| crystal | space group | case | functional | remark | result | observed |
|---|---|---|---|---|---|---|
| Ga3AlN2As2 | P3m1 | at 5 GPa | PBE | - | lattice parameter along the a axis 3.554 Å; lattice parameter c 11.97 Å; ρ 5.248 g cm⁻³; nearest-neighbor distance averaged over all atoms 2.069 Å; shortest N–X distance (X in the first shell) 1.875 Å; maximum first-shell N–neighbour separation r_max 2.115 Å | - |
| B1 potassium fluoride | - | - | PBE+D3(BJ) | - | average electronic part of the relative permittivity 1.985; static refractive index n(0) averaged over directions 1.409; birefringence (ne − no) 0.000 | electronic permittivity = 1.85, refractive index = 1.36 (mean index) |
| ScAu2 | No. 139 | - | LDA | doubtful: it includes the strain energy of another functional's geometry | formation energy from the elements -0.84 eV/atom | formation enthalpy = -250.2 kJ/mol (high-temperature direct synthesis calorimetry) |
| Ta2VAl9 | Fmmm | - | PBE | - | formation energy from the elements -0.30 eV/atom | - |
| GeSi3 | P3m1 | -2% biaxial strain in the (10-10) plane | GFN1-xTB (tight binding) | - | V/N 22.0 Å^3/atom | - |
| gallium antimonide (GaSb) | No. 63 | - | PBEsol | - | nearest-neighbor distance averaged over all atoms 2.800 Å; lattice parameter along the a axis 5.644 Å; unit-cell parameter b 6.104 Å; lattice parameter c 15.78 Å; average of the 8 shortest interatomic distances from the Ga site 2.984 Å | - |
| indium monosulfide (InS) | - | freestanding sheet, +1.5% uniaxial strain in its plane, at right angles to a shortest lattice vector | PET-OMAD-S (machine-learned potential) | without LO-TO splitting | maximum zone-center phonon frequency (no LO-TO splitting) 285 cm^-1 | - |
| LuFe4B3O10 | Cm | - | PBE+U | - | V/N 10.7 Å^3/atom | - |
| MnBi | P63/mmc | -1.2% biaxial strain in the (0001) plane | rVV10 | - | V/N 23.4 Å^3/atom | unstrained MnBi (P63/mmc): volume = 24.50 Å³/atom (diffraction) |
| Ge5Si | Imm2 | +1.5% biaxial strain in the (001) plane | PBEsol | doubtful: the gap is so narrow that the bands may be crossed or inverted | theoretical bandgap 0.11 eV | - |
| TaVS5 | Pm | at 0.5 GPa | LDA | - | total magnetic moment per atom 0.00 μ_B/atom | - |
| magnesium metasilicate (MgSiO3) | No. 62 | - | HSE06@PBE | - | theoretical bandgap 7.42 eV | MgSiO3 (enstatite, Pbca): band gap = 8.8 eV (300 K, normal-incidence specular reflectance) |